Calculated properties

GGA-PBE gives a (010) slab of TiAl<sub>2</sub> (~12 Å thick) a density of states N(E) averaged over approximately E<sub>F</sub> ± 0.2 eV of 0.481 states/eV per atom. HSE predicts that tetragonal scheelite BVO has a computed lowest direct band-gap energy E<sub>dir</sub> of 3.346 eV. GGA-PBE predicts that the corundum-type indium(III) oxide (0001) surface (4.9 Å slab) (remark: doubtful: it includes the strain energy of another functional's geometry) has a specific surface energy of 1.1 J/m². PET-OMat-S (machine-learned potential) gives GdTh<sub>2</sub>Fe<sub>9</sub> (space group R3m, #160) a S-wave velocity of the polycrystalline material of 1.779 km s⁻¹ and a θ<sub>D</sub> from elastic constants of 238.2 K. HSE06@PBE predicts that GaAlO<sub>3</sub> (space group P1, #1) has a computed max. energy gap near E<sub>F</sub> of 5.066 eV and a computed energy gap between occupied and unoccupied states of 5.066 eV. In the lab, GaAlO3 (alloy, R-3c) shows a band gap of 6.45 eV (film, XPS energy-loss onset). GGA-PBE predicts that Ta<sub>4</sub>NbMo<sub>3</sub>C<sub>6</sub> (space group Pm, #6) has a density of states N(E) averaged over approximately E<sub>F</sub> ± 0.4 eV of 0.385 states/eV per atom. PBE+D3(BJ) predicts that BiGaTa<sub>2</sub>Se<sub>8</sub> (space group P2, #3) has an average volume per atom of 25 Å³/atom. GGA-PBEsol predicts that MoAg (space group P2<sub>1</sub>/m, #11) has a cell parameter a of 2.699 Å, a b lattice parameter of 4.087 Å and a cell parameter along the c axis of 5.818 Å.